| formula | symmetry | theory | bulk modulus [GPa] | expt. |
|---|---|---|---|---|
| Li₃FeN₂ | Ibam, orthorhombic | r²SCAN+rVV10 | 96 | - |
| Ba₂HfMoO₆ | I4/mmm, tetragonal | r²SCAN+U | 173 | - |
| SrAgPb | P6̄m2, hexagonal | DFT (r2SCAN) | 41 | - |
| YCoIn5 | P4/mmm | DFT (r2SCAN) | 77 | - |
| EuSiO3 | Pm-3m | DFT (PBE) | 176 | - |
| NaPd₃O₄ | Pm3̄n, cubic | DFT (PBE) | 162 | - |
| perovskite CsCaF₃ | - | DFT (r2SCAN) | 55 | bulk modulus 50.9 GPa (from measured elastic constants) |
| chalcopyrite-type NaPN₂ | - | DFT (PBE) | 130 | - |